Relaxed structures from a DFT study of Ag on Bi's site in SrBi2Ta2O9 (Cmc21)

They can include metastable forms and reference structures, such as a clean host or a free molecule. Learned potentials proposed many of the starting structures, and made any amorphous part.

A periodic cell (AgBi15O72Sr8Ta16, charge +4), relaxed in r2SCAN with forces of up to 0.20 eV/Å left:
112
Lattice="0 0 -11.1166 0 11.1055 -5.5583 12.5713 -2.7764 0" pbc="T T T"
O 10.364 8.415 -15.501
O 1.717 8.336 -15.434
O 6.296 8.396 -15.11
O 3.982 7.254 -14.173
O 8.634 4.579 -14.145
Ta 10.472 4.191 -14.023
O 0.043 6.673 -14.039
Ta 2.092 6.939 -14.021
Sr 0.019 9.732 -14.017
Bi 7.61 6.774 -13.539
Bi 4.95 9.423 -13.516
O 10.492 2.721 -12.728
O 1.697 2.772 -12.653
O 2.321 5.448 -12.715
O 10.853 5.549 -12.671
O 1.741 8.288 -12.653
O 10.349 8.337 -12.734
O 6.299 5.444 -12.509
O 6.32 8.222 -12.289
O 5.369 3.333 -11.805
Sr 12.566 -1.424 -11.252
O 8.578 1.011 -11.311
Sr 12.535 4.243 -11.265
O 0.116 4.503 -11.262
O 8.615 6.459 -11.328
Ta 10.476 6.976 -11.251
O 12.529 7.219 -11.341
O 3.947 9.307 -11.286
Ta 10.377 1.382 -11.248
O 4.216 2.901 -11.172
Ta 1.932 4.172 -11.25
Ta 2.103 9.713 -11.235
Bi 7.48 -1.264 -10.787
Bi 7.622 4.408 -10.721
Bi 4.97 7.114 -10.708
Ag 5.034 1.226 -10.442
O 10.46 2.865 -9.984
O 2.039 0.02 -9.934
O 10.947 0.075 -9.906
O 1.757 2.792 -9.885
O 2.341 5.559 -9.947
O 10.929 5.639 -9.894
O 1.686 8.356 -9.892
O 10.343 8.417 -9.928
O 6.236 5.557 -9.575
O 6.275 8.405 -9.549
O 6.207 -0.055 -9.42
O 6.797 2.688 -9.188
O 8.695 4.698 -8.664
O 8.635 -0.649 -8.567
O 4.022 1.585 -8.62
O 0.055 6.683 -8.622
O 12.538 -1.61 -8.526
Ta 10.512 -1.323 -8.483
Ta 2.133 1.377 -8.486
Ta 10.529 4.224 -8.501
Ta 2.089 6.957 -8.478
O 3.956 7.429 -8.539
Sr 0.014 9.774 -8.466
Sr 0.025 4.177 -8.428
Bi 5.223 3.892 -7.978
Bi 7.592 6.738 -7.954
Bi 7.379 1.089 -7.881
Bi 4.932 9.51 -7.928
O 2.104 -0.062 -7.171
O 10.541 2.778 -7.207
O 2.093 5.501 -7.167
O 10.431 8.298 -7.16
O 10.915 -0.013 -7.108
O 1.787 2.732 -7.114
O 10.92 5.54 -7.112
O 1.679 8.292 -7.105
O 6.328 5.398 -6.821
O 6.325 8.308 -6.755
O 6.197 -0.199 -6.717
O 6.333 2.57 -6.634
O 8.617 1.119 -6.127
O 8.633 6.485 -5.825
O 3.928 9.311 -5.801
Sr 0.008 1.411 -5.678
Ta 10.522 1.417 -5.741
O 12.538 1.597 -5.745
O 4.008 3.823 -5.714
Ta 2.167 4.147 -5.699
Sr 0.011 6.924 -5.681
Ta 10.484 6.928 -5.683
O 12.543 7.181 -5.734
Ta 2.069 9.697 -5.692
Bi 7.47 -1.335 -5.219
Bi 7.623 4.31 -5.186
Bi 5.008 7.152 -5.241
Bi 4.99 1.561 -5.047
O 2.067 0.051 -4.372
O 10.442 2.843 -4.409
O 2.098 5.575 -4.38
O 10.706 0.062 -4.342
O 1.706 2.801 -4.337
O 10.895 5.584 -4.314
O 6.299 5.659 -4.075
O 6.317 0.089 -3.982
O 6.256 2.944 -3.866
O 12.498 -1.555 -2.989
Sr 12.541 1.384 -2.981
O 3.937 1.769 -3.017
Ta 10.466 -1.344 -2.886
Ta 2.114 1.422 -2.904
O 8.579 -0.852 -2.777
Bi 4.958 4.352 -2.773
Bi 7.526 1.043 -2.389
O 2.058 -0.047 -1.611
O 10.917 0.024 -1.516
O 6.118 0.063 -1.041

A periodic cell (AgBi15O72Sr8Ta16, charge +2), relaxed in r2SCAN with forces of up to 0.20 eV/Å left:
112
Lattice="0 0 -11.1166 0 11.1055 -5.5583 12.5713 -2.7764 0" pbc="T T T"
O 10.407 8.385 -15.482
O 1.729 8.373 -15.374
O 6.314 8.411 -15.092
O 8.621 4.515 -14.083
O 3.966 7.351 -14.102
Ta 10.46 4.177 -13.989
O 0.045 6.678 -14.043
Ta 2.113 6.942 -13.981
Sr 0.019 9.72 -13.979
Bi 7.51 6.773 -13.598
Bi 5 9.532 -13.546
O 10.534 2.707 -12.681
O 2.257 5.431 -12.712
O 10.391 8.253 -12.696
O 6.316 2.642 -12.644
O 1.806 2.723 -12.588
O 10.87 5.501 -12.609
O 1.713 8.25 -12.582
O 6.26 5.445 -12.404
O 6.28 8.221 -12.325
O 4.148 3.752 -11.29
O 8.613 6.421 -11.28
O 12.517 7.148 -11.272
O 3.954 9.374 -11.311
O 8.576 1.067 -11.229
Sr 0.028 1.381 -11.181
Ag 5.709 1.432 -11.166
Ta 10.38 1.369 -11.204
Ta 2.041 4.17 -11.186
Sr 12.548 4.162 -11.187
O 0.132 4.38 -11.227
Ta 10.508 6.921 -11.208
Ta 2.099 9.692 -11.206
Bi 7.542 4.554 -10.84
Bi 7.571 -1.222 -10.702
Bi 4.961 7.135 -10.736
O 5.031 3.173 -10.343
O 2.155 0.065 -9.884
O 10.53 2.834 -9.922
O 2.241 5.627 -9.938
O 10.44 8.383 -9.92
O 10.876 0.047 -9.846
O 1.856 2.815 -9.787
O 10.879 5.584 -9.817
O 1.685 8.365 -9.831
O 6.203 0.123 -9.602
O 6.25 5.68 -9.572
O 6.265 8.428 -9.55
O 8.611 4.542 -8.552
O 12.522 -1.627 -8.519
O 8.618 -0.949 -8.541
O 0.051 6.679 -8.492
O 3.949 7.429 -8.52
Ta 10.513 -1.388 -8.433
Ta 2.179 1.406 -8.382
Sr 12.555 1.385 -8.419
Ta 10.446 4.181 -8.436
Ta 2.076 6.966 -8.407
Sr 0.013 9.737 -8.393
O 3.95 1.76 -8.05
Bi 7.494 6.774 -7.962
Bi 4.955 9.492 -7.951
Bi 7.634 1.111 -7.92
Bi 4.824 3.969 -7.794
O 10.456 2.704 -7.154
O 2.184 5.451 -7.176
O 2.003 -0.103 -7.138
O 10.462 8.26 -7.145
O 10.872 -0.046 -7.045
O 1.601 2.728 -7.029
O 10.881 5.499 -7.049
O 1.706 8.279 -7.026
O 6.325 2.717 -6.888
O 6.309 -0.136 -6.785
O 6.292 8.269 -6.759
O 6.213 5.486 -6.743
O 8.613 1.009 -5.816
O 3.929 3.751 -5.778
O 8.615 6.554 -5.767
O 3.957 9.302 -5.782
Ta 10.478 1.378 -5.658
O 0 4.451 -5.723
Ta 10.466 6.926 -5.654
O 0.01 9.965 -5.693
Sr 12.566 -1.426 -5.627
Ta 2.023 4.147 -5.646
Sr 0.002 6.967 -5.615
Ta 2.115 9.732 -5.621
Bi 5.022 1.5 -5.313
Bi 7.563 4.356 -5.288
Bi 7.537 -1.314 -5.207
Bi 4.996 7.142 -5.197
O 2.052 0.046 -4.363
O 10.454 2.818 -4.351
O 2.134 5.611 -4.376
O 10.873 0.045 -4.277
O 1.673 2.823 -4.266
O 10.872 5.581 -4.268
O 6.307 0.093 -4.053
O 6.314 2.86 -4.141
O 6.274 5.617 -4.01
O 3.953 1.762 -3.129
O 8.626 -1.003 -2.998
O 12.566 -1.6 -2.91
Ta 10.483 -1.376 -2.865
Ta 2.129 1.397 -2.874
Sr 12.565 1.385 -2.844
Bi 7.615 1.199 -2.679
Bi 5.041 3.986 -2.627
O 2.132 -0.078 -1.594
O 10.858 -0.024 -1.472
O 6.377 -0.05 -1.246

A periodic cell (AgBi35O162Sr18Ta36, charge -2), relaxed in r2SCAN:
252
Lattice="12.5713 8.3291 0 12.5713 -8.3291 0 0 0 -16.6749" pbc="T T T"
Ag 4.941 1.501 -16.396
Bi 7.509 -1.179 -16.327
Bi 17.628 -1.237 -16.345
Bi 20.129 1.561 -16.31
Bi 7.491 4.238 -16.338
Bi 17.588 4.324 -16.332
O 10.482 -2.692 -15.532
O 14.69 -2.696 -15.521
O 2.146 0.076 -15.498
O 23.038 0.084 -15.53
O 10.441 2.865 -15.515
O 14.66 2.856 -15.532
O 10.875 -5.491 -15.406
O 14.34 -5.496 -15.387
O 10.873 0.061 -15.397
O 14.272 0.059 -15.409
O 10.883 5.615 -15.405
O 14.268 5.613 -15.401
O 6.288 -2.708 -15.143
O 18.83 -2.702 -15.147
O 18.878 0.088 -15.138
O 18.849 2.863 -15.133
O 6.248 -0.007 -15.027
O 6.445 2.894 -14.962
O 16.524 4.504 -14.166
O 12.565 -7.168 -14.095
O 12.585 -1.626 -14.084
O 8.629 -1.064 -14.113
O 16.523 -0.992 -14.105
O 21.206 1.778 -14.141
O 12.574 3.921 -14.082
Ta 10.491 -6.925 -14.017
Sr 12.586 -4.156 -13.998
Ta 10.463 -1.375 -14.018
Ta 14.679 -1.376 -14.016
Ta 2.167 1.415 -14.005
Sr 12.573 1.399 -13.986
Ta 10.48 4.189 -14.007
Ta 14.683 4.182 -14.02
O 8.652 4.608 -14.043
Sr 12.592 6.971 -13.989
O 3.975 1.768 -13.882
Bi 7.459 1.273 -13.658
Bi 17.627 -4.394 -13.623
Bi 7.534 -4.322 -13.554
Bi 20.128 -1.602 -13.555
Bi 5.092 -1.478 -13.629
Bi 17.61 1.198 -13.55
O 10.476 -2.856 -12.748
O 14.693 -2.852 -12.738
O 2.088 -0.077 -12.728
O 23.032 -0.076 -12.747
O 10.451 2.705 -12.732
O 14.694 2.7 -12.749
O 10.873 -5.603 -12.622
O 14.241 -5.594 -12.616
O 14.269 -0.051 -12.626
O 10.858 -0.047 -12.617
O 10.918 5.507 -12.619
O 14.3 5.503 -12.618
O 18.842 -2.882 -12.358
O 6.311 -2.824 -12.372
O 18.843 2.699 -12.356
O 18.882 -0.091 -12.344
O 6.24 -0.04 -12.318
O 6.306 2.691 -12.297
O 21.206 -1.788 -11.373
O 16.514 -4.566 -11.284
O 8.623 -4.541 -11.345
O 12.561 -3.911 -11.292
O 16.521 0.995 -11.35
O 12.588 1.637 -11.308
O 12.565 7.19 -11.287
Sr 12.577 -6.95 -11.218
Ta 10.476 -4.17 -11.239
Ta 14.684 -4.183 -11.241
O 3.954 -1.759 -11.228
Ta 2.12 -1.394 -11.23
Sr 12.576 -1.394 -11.218
O 8.625 1.007 -11.205
Ta 10.452 1.376 -11.233
Ta 14.672 1.38 -11.24
Sr 12.578 4.155 -11.21
Ta 10.48 6.929 -11.241
Bi 7.546 -1.157 -10.791
Bi 17.614 -1.206 -10.784
Bi 5.027 1.566 -10.804
Bi 20.108 1.59 -10.77
Bi 7.52 4.325 -10.797
Bi 17.606 4.402 -10.785
O 10.446 -2.689 -9.966
O 14.68 -2.694 -9.963
O 2.11 0.086 -9.952
O 23.013 0.081 -9.967
O 10.483 2.86 -9.957
O 14.698 2.861 -9.968
O 10.871 -5.495 -9.846
O 14.255 -5.497 -9.838
O 10.911 0.056 -9.842
O 14.274 0.059 -9.844
O 10.867 5.61 -9.839
O 14.245 5.608 -9.843
O 6.32 -2.667 -9.569
O 18.849 -2.685 -9.58
O 6.262 0.096 -9.552
O 18.873 0.1 -9.572
O 6.297 2.862 -9.562
O 18.839 2.888 -9.572
O 8.632 -0.978 -8.569
O 16.525 -0.999 -8.56
O 21.193 1.784 -8.564
O 16.52 4.571 -8.579
O 12.561 -7.185 -8.526
Ta 10.469 -6.924 -8.462
Ta 14.674 -6.917 -8.457
O 12.576 -1.632 -8.522
Ta 10.472 -1.363 -8.465
Ta 14.678 -1.373 -8.464
O 3.942 1.793 -8.519
O 12.579 3.924 -8.517
Ta 10.467 4.182 -8.459
Ta 14.677 4.188 -8.465
O 8.624 4.551 -8.532
Sr 12.57 -4.147 -8.441
Sr 12.575 1.406 -8.438
Sr 12.573 6.957 -8.439
Bi 7.532 -4.331 -7.997
Bi 17.598 -4.348 -8.001
Bi 20.116 -1.578 -7.987
Bi 5.048 -1.548 -8.003
Bi 7.534 1.225 -8.007
Bi 17.609 1.209 -7.989
O 10.455 -2.848 -7.19
O 14.694 -2.847 -7.184
O 2.111 -0.067 -7.177
O 23.024 -0.073 -7.188
O 10.458 2.705 -7.181
O 14.696 2.707 -7.189
O 10.875 -5.602 -7.067
O 14.251 -5.598 -7.063
O 10.876 -0.048 -7.063
O 14.27 -0.047 -7.069
O 10.887 5.504 -7.065
O 14.277 5.506 -7.065
O 6.297 -2.866 -6.798
O 18.839 -2.865 -6.788
O 6.273 -0.075 -6.79
O 18.874 -0.095 -6.79
O 6.303 2.699 -6.795
O 18.85 2.684 -6.795
O 8.627 -4.545 -5.776
O 16.519 -4.548 -5.794
O 12.575 -3.911 -5.755
O 3.951 -1.768 -5.77
O 21.2 -1.764 -5.795
O 8.623 1.01 -5.772
O 16.523 1.012 -5.786
O 12.573 1.638 -5.753
O 12.575 7.192 -5.753
Sr 12.575 -6.946 -5.656
Ta 10.474 -4.171 -5.685
Ta 14.675 -4.173 -5.682
Ta 2.106 -1.395 -5.68
Sr 12.573 -1.392 -5.661
Ta 10.467 1.381 -5.68
Ta 14.676 1.383 -5.685
Sr 12.575 4.157 -5.661
Ta 10.474 6.932 -5.682
Bi 7.546 -1.193 -5.184
Bi 17.617 -1.212 -5.201
Bi 5.038 1.566 -5.212
Bi 20.118 1.581 -5.205
Bi 7.533 4.334 -5.205
Bi 17.601 4.36 -5.2
O 10.475 -2.695 -4.414
O 14.689 -2.694 -4.405
O 2.119 0.079 -4.399
O 23.04 0.084 -4.411
O 10.456 2.861 -4.404
O 14.676 2.859 -4.411
O 10.886 -5.492 -4.29
O 14.275 -5.492 -4.285
O 10.875 0.063 -4.285
O 14.273 0.062 -4.29
O 10.879 5.615 -4.287
O 14.262 5.611 -4.288
O 6.296 -2.672 -4.006
O 18.856 -2.673 -4.014
O 6.26 0.095 -4
O 18.872 0.109 -4.013
O 6.317 2.851 -4.028
O 18.853 2.885 -4.013
O 12.588 -7.174 -2.975
O 12.572 -1.615 -2.985
O 8.624 -1.052 -3.038
O 16.52 -0.998 -2.993
O 3.961 1.78 -3.021
O 21.207 1.774 -3.01
O 12.563 3.922 -2.972
O 16.519 4.525 -3.017
O 8.629 4.573 -3.004
Ta 10.483 -6.921 -2.902
Ta 14.689 -6.921 -2.898
Sr 12.581 -4.145 -2.875
Ta 10.47 -1.372 -2.905
Ta 14.671 -1.368 -2.903
Sr 12.567 1.403 -2.879
Ta 10.473 4.184 -2.899
Ta 14.673 4.186 -2.9
Sr 12.579 6.963 -2.873
Bi 7.545 -4.321 -2.418
Bi 17.601 -4.342 -2.38
Bi 20.128 -1.56 -2.413
Bi 5.041 -1.525 -2.411
Bi 17.609 1.226 -2.427
Bi 7.506 1.268 -2.378
O 10.484 -2.853 -1.633
O 14.65 -2.835 -1.624
O 2.134 -0.068 -1.621
O 23.06 -0.072 -1.637
O 10.434 2.705 -1.624
O 14.664 2.706 -1.631
O 10.888 -5.604 -1.51
O 14.287 -5.598 -1.505
O 10.849 -0.051 -1.503
O 14.258 -0.043 -1.511
O 10.886 5.504 -1.506
O 14.275 5.507 -1.51
O 6.393 2.798 -1.254
O 6.296 -2.87 -1.234
O 18.83 -2.819 -1.21
O 6.27 -0.099 -1.24
O 18.873 -0.08 -1.234
O 18.858 2.685 -1.239
O 16.545 -4.449 -0.28
O 21.205 -1.722 -0.255
O 8.635 -4.54 -0.235
O 12.581 -3.937 -0.179
O 3.95 -1.807 -0.218
O 8.607 1.025 -0.175
O 16.517 1.04 -0.243
O 12.551 1.637 -0.197
O 12.594 7.2 -0.191
Sr 12.593 -6.937 -0.084
Ta 10.485 -4.172 -0.121
Ta 14.708 -4.175 -0.123
Ta 2.114 -1.386 -0.112
Sr 12.575 -1.406 -0.097
Ta 10.467 1.383 -0.113
Ta 14.672 1.378 -0.124
Sr 12.58 4.162 -0.095
Ta 10.473 6.934 -0.121

A periodic cell (AgBi35O162Sr18Ta36), relaxed in r2SCAN with forces of up to 0.10 eV/Å left:
252
Lattice="12.5713 8.3291 0 12.5713 -8.3291 0 0 0 -16.6749" pbc="T T T"
Ag 6.029 1.435 -16.476
Bi 7.621 -1.333 -16.266
Bi 17.613 -1.232 -16.32
Bi 20.119 1.552 -16.285
Bi 17.607 4.316 -16.296
Bi 7.606 4.412 -16.315
O 10.451 -2.694 -15.537
O 14.675 -2.699 -15.518
O 2.131 0.056 -15.49
O 23.018 0.072 -15.522
O 10.455 2.852 -15.522
O 14.695 2.851 -15.52
O 10.848 -5.5 -15.399
O 14.354 -5.505 -15.384
O 14.269 0.047 -15.401
O 10.89 0.051 -15.398
O 10.891 5.603 -15.404
O 14.262 5.6 -15.401
O 6.324 -2.711 -15.103
O 18.864 -2.682 -15.135
O 6.302 0.018 -15.109
O 18.868 0.086 -15.111
O 6.405 2.834 -15.095
O 18.843 2.853 -15.094
O 8.628 -1.06 -14.154
O 12.546 -7.171 -14.099
O 12.565 -1.647 -14.083
O 16.525 -1.007 -14.109
O 21.193 1.769 -14.113
O 12.573 3.908 -14.084
O 8.638 4.574 -14.125
O 16.522 4.553 -14.124
Ta 10.485 -6.936 -14.006
Sr 12.582 -4.18 -14.001
Ta 10.501 -1.389 -14.014
Ta 14.682 -1.383 -14.014
Ta 2.165 1.402 -14.003
Sr 12.576 1.392 -13.993
Ta 10.484 4.176 -14.014
Ta 14.669 4.175 -14.014
Sr 12.582 6.966 -13.987
O 3.964 1.766 -13.813
Bi 17.576 -4.482 -13.575
Bi 7.556 -4.366 -13.505
Bi 5.021 -1.577 -13.507
Bi 20.095 -1.585 -13.513
Bi 7.589 1.196 -13.471
Bi 17.599 1.198 -13.533
O 10.46 -2.866 -12.744
O 14.684 -2.86 -12.741
O 2.062 -0.093 -12.733
O 23.034 -0.087 -12.734
O 10.443 2.694 -12.743
O 14.689 2.693 -12.743
O 10.865 -5.611 -12.613
O 14.212 -5.608 -12.618
O 10.861 -0.061 -12.625
O 14.262 -0.061 -12.624
O 10.882 5.493 -12.619
O 14.266 5.487 -12.62
O 6.295 -2.889 -12.322
O 18.824 -2.887 -12.326
O 6.287 -0.118 -12.334
O 18.861 -0.1 -12.323
O 6.34 2.668 -12.321
O 18.841 2.667 -12.319
O 16.511 -4.591 -11.366
O 3.947 -1.774 -11.363
O 8.622 -4.559 -11.324
O 12.566 -3.918 -11.288
O 21.191 -1.78 -11.326
O 8.626 0.993 -11.336
O 16.517 0.997 -11.332
O 12.561 1.628 -11.313
O 12.567 7.165 -11.283
Sr 12.573 -6.965 -11.219
Ta 10.474 -4.183 -11.229
Ta 14.665 -4.196 -11.245
Sr 12.575 -1.407 -11.208
Ta 10.484 1.375 -11.227
Ta 14.675 1.368 -11.236
Sr 12.574 4.154 -11.203
Ta 10.467 6.918 -11.23
Ta 14.663 6.925 -11.236
Bi 17.602 -1.239 -10.761
Bi 5.023 1.547 -10.76
Bi 7.523 4.331 -10.777
Bi 7.545 -1.241 -10.73
Bi 20.109 1.539 -10.742
Bi 17.602 4.316 -10.743
O 10.447 -2.699 -9.963
O 14.699 -2.711 -9.962
O 2.122 0.063 -9.955
O 23.02 0.07 -9.959
O 10.454 2.848 -9.959
O 14.682 2.844 -9.962
O 10.876 -5.506 -9.839
O 14.271 -5.51 -9.842
O 14.264 0.047 -9.844
O 10.877 0.05 -9.84
O 10.869 5.596 -9.838
O 14.276 5.596 -9.842
O 18.834 -2.7 -9.552
O 6.271 0.075 -9.551
O 18.87 0.072 -9.553
O 6.291 2.859 -9.564
O 6.295 -2.701 -9.547
O 18.842 2.852 -9.55
O 8.623 -1.015 -8.55
O 3.949 1.762 -8.564
O 12.573 -7.196 -8.528
Ta 10.476 -6.934 -8.453
Ta 14.671 -6.934 -8.455
O 12.572 -1.641 -8.525
Ta 10.474 -1.382 -8.453
Ta 14.674 -1.385 -8.457
O 16.521 -1.008 -8.549
O 21.195 1.769 -8.547
O 12.573 3.916 -8.523
Ta 10.461 4.176 -8.45
Ta 14.67 4.172 -8.454
O 8.619 4.545 -8.535
O 16.522 4.539 -8.549
Sr 12.579 -4.162 -8.434
Sr 12.578 1.395 -8.425
Sr 12.572 6.942 -8.434
Bi 7.543 -4.364 -7.97
Bi 17.602 -4.349 -7.984
Bi 5.023 -1.577 -7.969
Bi 20.11 -1.58 -7.976
Bi 7.535 1.198 -7.974
Bi 17.599 1.192 -7.972
O 10.457 -2.862 -7.184
O 14.691 -2.863 -7.182
O 2.12 -0.083 -7.18
O 23.033 -0.084 -7.182
O 10.454 2.69 -7.183
O 14.688 2.693 -7.182
O 10.878 -5.613 -7.062
O 14.269 -5.615 -7.063
O 10.876 -0.057 -7.063
O 14.274 -0.059 -7.064
O 10.879 5.493 -7.06
O 14.271 5.495 -7.065
O 6.294 -2.884 -6.768
O 18.835 -2.879 -6.779
O 6.277 -0.118 -6.776
O 18.873 -0.103 -6.772
O 6.295 2.674 -6.791
O 18.838 2.675 -6.77
O 8.624 -4.561 -5.779
O 16.52 -4.576 -5.771
O 3.948 -1.786 -5.777
O 21.199 -1.777 -5.78
O 8.622 0.993 -5.756
O 16.523 0.999 -5.78
O 12.575 7.182 -5.75
Ta 10.473 -4.183 -5.674
Ta 14.671 -4.185 -5.673
O 12.572 -3.924 -5.746
Sr 12.575 -1.4 -5.657
Ta 10.47 1.372 -5.677
Ta 14.678 1.375 -5.673
O 12.576 1.634 -5.743
Sr 12.576 4.152 -5.657
Ta 10.474 6.924 -5.676
Ta 14.671 6.926 -5.675
Sr 12.575 -6.956 -5.65
Bi 7.53 -1.255 -5.218
Bi 17.604 -1.224 -5.194
Bi 5.025 1.575 -5.188
Bi 20.106 1.556 -5.192
Bi 7.546 4.331 -5.2
Bi 17.598 4.328 -5.195
O 10.44 -2.698 -4.41
O 14.693 -2.702 -4.407
O 2.118 0.069 -4.398
O 23.032 0.074 -4.403
O 10.457 2.851 -4.404
O 14.713 2.858 -4.4
O 10.877 -5.502 -4.282
O 14.261 -5.505 -4.282
O 10.876 0.056 -4.285
O 14.271 0.052 -4.285
O 10.885 5.602 -4.285
O 14.265 5.603 -4.287
O 6.284 -2.693 -4.001
O 18.863 -2.675 -4.02
O 6.295 0.078 -3.999
O 18.87 0.081 -3.991
O 6.345 2.827 -4.009
O 18.838 2.86 -3.992
O 12.576 -7.183 -2.962
O 12.559 -1.631 -2.997
O 8.627 -0.975 -2.997
O 16.521 -1.022 -2.985
O 3.949 1.784 -3.034
O 21.197 1.78 -2.994
O 12.582 3.914 -2.977
O 8.631 4.551 -3.007
O 16.514 4.619 -2.963
Ta 10.475 -6.931 -2.895
Sr 12.578 -4.16 -2.863
Ta 10.485 -1.377 -2.9
Ta 14.669 -1.378 -2.897
Ta 2.11 1.397 -2.889
Sr 12.574 1.396 -2.877
Ta 10.474 4.177 -2.896
Ta 14.657 4.185 -2.887
Sr 12.576 6.956 -2.875
Bi 7.608 1.186 -2.575
Bi 7.549 -4.356 -2.413
Bi 17.565 -4.342 -2.358
Bi 4.987 -1.616 -2.389
Bi 20.111 -1.559 -2.447
Bi 17.602 1.203 -2.401
O 10.464 -2.858 -1.633
O 14.613 -2.843 -1.628
O 2.123 -0.088 -1.623
O 23.027 -0.087 -1.629
O 10.467 2.696 -1.628
O 14.697 2.703 -1.625
O 10.872 -5.615 -1.502
O 14.288 -5.607 -1.5
O 10.895 -0.06 -1.509
O 14.263 -0.051 -1.512
O 10.887 5.495 -1.507
O 14.244 5.5 -1.505
O 6.382 2.716 -1.286
O 18.859 -2.857 -1.235
O 6.316 -2.845 -1.207
O 18.88 -0.096 -1.219
O 6.292 -0.017 -1.202
O 18.841 2.691 -1.21
O 16.548 -4.386 -0.31
O 3.936 -1.836 -0.252
O 8.617 -4.532 -0.223
O 12.564 -3.951 -0.166
O 21.207 -1.79 -0.205
O 8.65 0.965 -0.223
O 16.52 1.002 -0.225
O 12.582 1.636 -0.19
O 12.577 7.198 -0.183
Sr 12.592 -6.934 -0.074
Ta 10.478 -4.184 -0.119
Ta 14.713 -4.183 -0.117
Ta 2.105 -1.393 -0.105
Sr 12.585 -1.418 -0.098
Ta 10.474 1.367 -0.118
Ta 14.67 1.371 -0.117
Sr 12.574 4.15 -0.093
Ta 10.487 6.931 -0.116
